| Compound | Space group | Method | Volume [Å³ per atom] | measured |
|---|---|---|---|---|
| Ce3Pm4SmN8 | R-3m | DFT (r2SCAN) | 16.4 | - |
| orthorhombic In$_{3}$AlF$_{6}$ | Fmmm | DFT (r2SCAN) | 17.1 | - |
| TlAgPuBr6 | P-31c | r²SCAN+U | 36.5 | - |
| tetragonal TaNi$_{6}$In | P4/mmm | DFT (r2SCAN) | 12.3 | - |
| hexagonal NaLa$_{3}$GeS$_{7}$ | P6$_{3}$ | DFT (r2SCAN) | 23.3 | - |
| hexagonal ScNi$_{6}$Si$_{4}$ | P$\bar{6}$m2 | DFT (r2SCAN) | 12.0 | - |
| KNaNpBr6 | P-31c | r²SCAN+rVV10 | 35.4 | - |
| hexagonal YRu$_{6}$As$_{4}$ | P$\bar{6}$m2 | DFT (r2SCAN) | 15.3 | - |
| monoclinic CrAs$_{4}$ | C2/c | DFT (r2SCAN) | 20.2 | - |
| YVO4 | Cmcm | DFT (r2SCAN) | 14.9 | YVO4 (I41/amd): volume = 13.28 Å³/atom (diffraction) |
| Ti3Rh3Ge2Si | P-62m | DFT (r2SCAN) | 14.7 | - |
| cubic Zr$_{2}$CoCu | Fm$\bar{3}$m | DFT (r2SCAN) | 17.0 | - |
| orthorhombic Cs$_{2}$TlAlAs$_{2}$ | Ibam | r²SCAN+rVV10 | 32.9 | - |
| orthorhombic Y$_{3}$AsTe$_{2}$ | Immm | r²SCAN+rVV10 | 27.5 | - |
| cubic SrRbCl3 | - | r²SCAN+rVV10 | 35.2 | - |
| monoclinic Sc$_{8}$CuTe$_{3}$ | Pm | DFT (r2SCAN) | 23.1 | - |
| CoRhZnSn | F-43m | DFT (r2SCAN) | 14.4 | - |
| orthorhombic Li$_{5}$BiS$_{4}$ | Immm | DFT (r2SCAN) | 19.1 | - |
| rhombohedral GdAu$_{3}$Al$_{7}$ | R$\bar{3}$c | DFT (r2SCAN) | 17.9 | volume = 17.76 Å³/atom (diffraction) |
| trigonal CsNaHfF$_{6}$ | P$\bar{3}$1c | DFT (r2SCAN) | 20.8 | - |
| SmNiO3 | Pnma | r²SCAN+U | 10.9 | volume = 10.96 Å³/atom (diffraction) |
| Cs2IrI2Br4 | I4/mmm | r²SCAN+rVV10 | 34.7 | - |
| Tl3CeI7 | Cm, #8 | r²SCAN+rVV10 | 40.7 | - |
| tetragonal PdPt$_{9}$Zn$_{2}$ | P4/mmm | DFT (r2SCAN) | 14.9 | - |
| monoclinic C$_{11}$H$_{8}$FN$_{3}$O | Pc | r²SCAN+rVV10 | 9.4 | volume = 9.96 Å³/atom (173 K, diffraction) |
| triclinic WTe$_{3}$O$_{12}$ | P$\bar{1}$ | DFT (r2SCAN) | 11.8 | - |
| monoclinic KTlZnI$_{4}$ | P2$_{1}$/m | r²SCAN+rVV10 | 39.2 | - |
| orthorhombic Zr$_{6}$RhCu$_{5}$ | Cmmm | DFT (r2SCAN) | 17.4 | - |
| trigonal MgZn$_{2}$O$_{3}$ | P$\bar{3}$m1 | DFT (r2SCAN) | 9.6 | - |
| Nb5Si3P | P63/mcm | DFT (r2SCAN) | 15.6 | - |
| monoclinic Rb$_{2}$U$_{2}$VSe$_{6}$ | C2/m | r²SCAN+rVV10 | 31.0 | - |
| monoclinic Ra$_{3}$Ca$_{2}$Si$_{2}$N$_{6}$ | C2/c | DFT (r2SCAN) | 18.2 | - |